Computed values

In the lab, KMnO4 (Pnma) shows a volume of 16.20 Å³/atom (diffraction). According to r²SCAN, KMnO4 (space group Pnma) has a volume of 16 Å³ per atom.
According to BEEF-vdW, Ca2Ru4B2SnSi3 (space group I4mm) has a density of states within about 0.4 eV of the Fermi level of 0.348 states/eV per atom.
According to HSE, a (11-20) slab of Ag1 Cd1 Na1 Se2 (space group P3m1, trigonal) (6.5 Å film) has an ionization potential of 5.4 eV.
At the r²SCAN+SOC level, AuCu2Zn (space group P4/mmm) shows a density of states within about 0.4 eV of the Fermi level of 0.297 states/eV per atom.
According to r²SCAN, the (101) surface of Ti4VGe3 (space group I4/mcm) (11.1 Å film) has a mean distance to the nearest neighbour of 2.562 Å, a distance between the film's outermost nuclei of 9.970 Å and a shortest distance between two atoms of 2.400 Å.
According to optB88-vdW, Ag1 Hf2 Nb1 (space group P4/mmm, tetragonal) has a density of states within about 0.4 eV of the Fermi level of 1.000 states/eV per atom.
According to r²SCAN, Y substituting for Sr (9-fold site) in Sr4Ti3O10 (space group I4/mmm) (12.5% Y) (remark: doubtful: the result may have an error that comes from the set-up or the analysis) has a mean distance from the doped site to its 9 nearest neighbours of 2.578 Å.
At the r²SCAN+D3(BJ) level, a 2D slab of Pd5 Sn1 Te2 (space group I4/mmm, tetragonal) (1 layer) shows a density of states within about 0.2 eV of the Fermi level of 0.403 states/eV per atom.
According to r²SCAN+D3(BJ), a neutral chlorine self-interstitial (Cl<sub>i</sub>) in Cl2 F2 Pd1 Rb2 (space group Pmm2, orthorhombic) (28-atom cell, from the pure elements) has a defect formation energy of 0.6 eV.
According to GGA-PBEsol, a neutral vacancy on the tungsten sublattice (V<sub>W</sub>) (site 2 of 2) in Ir5 Ta1 W4 (space group P4/mmm, tetragonal) (40-atom cell, from the pure elements) has a defect formation energy of 3.3 eV.
At the r²SCAN+SOC level, a neutral vanadium antisite on the gallium site in Ga1 Rh2 V1 (space group P4/mmm, tetragonal) (32-atom cell) shows a density of states within about 0.4 eV of the Fermi level of 0.674 states/eV per atom.
At the HSEsol level, Pt substituting for Pd in Ca4PdAg (space group P4/mcc) (1 in 4) shows a density of states within about 0.4 eV of the Fermi level of 0.552 states/eV per atom.
At the r²SCAN level, manganese substituting for magnesium (Mn<sub>Mg</sub>) in Au1 Mg1 Sc2 (space group P4/mmm, tetragonal) (1 in 8) shows a density of states within about 0.4 eV of the Fermi level of 0.576 states/eV per atom.
At the AM05 level, Br substituting for Te (site 3 of 6) in CdZn3STe3 (space group Pm) (1 in 12) (remark: doubtful: it includes the strain energy of another functional's geometry) shows a substitution energy of 0.6 eV.
At the r²SCAN level, a neutral vacancy on the oxygen sublattice (V<sub>O</sub>) (site 1 of 2) in C1 O3 Zr8 (space group C2/m, monoclinic) (36-atom cell) shows a mean outward shift of the defect site's first shell of neighbours of 0.041 Å and a largest shift of a host atom of 0.056 Å.
At the r²SCAN level, a (100) slab of Mg3 O4 Zn1 (space group P4/nmm, tetragonal) (4.5 Å film) shows a calculated band gap of 0.8 eV.
According to MACE-MPA-0+D3(BJ) (machine-learned potential), lead substituting for tin (Pb<sub>Sn</sub>) in Hg1 Li2 Sn1 Te4 (space group I-42m, tetragonal) (1 in 4) has a substitution energy of 0.8 eV.
According to r²SCAN, a (110) slab of Al1 Nb1 Ti1 W1 (space group P4mm, tetragonal) (11.5 Å film) has a density of states within about 0.2 eV of the Fermi level of 0.683 states/eV per atom.
At the MACE-MPA-0 (machine-learned potential) level, Ga2 S1 Si1 (space group I-42d, tetragonal) shows a volume of 22 Å³ per atom.
At the MS0 level, lead substituting for germanium (Pb<sub>Ge</sub>) (site 2 of 13) in C2 Ge13 Si1 (space group P1, triclinic) (1 in 26) (remark: doubtful: it includes the strain energy of another functional's geometry) shows a substitution energy of 0.5 eV.
At the HSE level, a 2D slab of Cr2 Mn1 O8 (space group P-3, trigonal) (1 layer) (remark: doubtful: it includes the strain energy of another functional's geometry) shows an energy of formation of -1.3 eV per atom.
According to vdW-DF3-opt2, gold substituting for tantalum (Au<sub>Ta</sub>) in C40 tantalum disilicide (5.56% Au) has a density of states within about 0.4 eV of the Fermi level of 0.307 states/eV per atom.
At the SCAN+rVV10 level, CsK2Li3Se3O12 (space group Imm2) (remark: doubtful: it includes the strain energy of another functional's geometry) shows an energy of mixing from CsLiSeO4 and KLiSeO4 in the F-43m structure of -3.880 meV/atom.
At the GGA-PBEsol level, a neutral vacancy on the nickel sublattice (V<sub>Ni</sub>) (next to 5 Au, 3 In and 3 Ni) in Au3 In3 Ni3 Pd1 (space group P3m1, trigonal) (30-atom cell) shows a density of states within about 0.4 eV of the Fermi level of 0.539 states/eV per atom.
According to HSE, the (100) surface of Nb3Rh7 (space group C2/m) (20.6 Å film) has a density of states within about 0.2 eV of the Fermi level of 0.506 states/eV per atom.
At the GGA-PBEsol level, a neutral vacancy on the lutetium sublattice (V<sub>Lu</sub>) in Bi2 Cs2 Lu2 S1 (space group I4/mmm, tetragonal) (35-atom cell, from the pure elements) shows a defect formation energy of 2.9 eV.
At the GGA-PBEsol level, carbon substituting for oxygen (C<sub>O</sub>) (4-fold site) in fergusonite yttrium niobate (space group C2/c, monoclinic) (1 in 16) shows a net spin moment of the cell of 2 μB and a largest spin moment on one atom of 0.965 μB.
According to GGA-PBEsol, the (110) surface of HfZr2Zn3 (space group P4/mmm) (11.6 Å film) has a work function of 4.2 eV.
According to HSE, Mn substituting for Co (next to 5 Si and 3 V) in VCo2Si3 (space group R3m) (1 in 8) has a density of states within about 0.4 eV of the Fermi level of 0.363 states/eV per atom.
According to PBEsol+DMFT, manganese substituting for copper (Mn<sub>Cu</sub>) in delafossite copper gallium oxide (14.3% Mn) has a largest lasting moment of a d shell in the paramagnet of 4.395 μB and a largest instantaneous moment of a d shell of 4.462 μB.
According to GGA-PBEsol, tantalum substituting for zirconium (Ta<sub>Zr</sub>) in Fe1 Ru1 Sc1 Zr1 (space group F-43m, cubic) (1 in 8) (remark: doubtful) has a substitution energy of -0.2 eV.
At the HSE12+SOC level, a neutral vacancy on the cesium sublattice (V<sub>Cs</sub>) in Cs1 O6 Te2 (space group Fd-3m, cubic) (36-atom cell) shows a density of states within about 0.4 eV of the Fermi level of 0.061 states/eV per atom.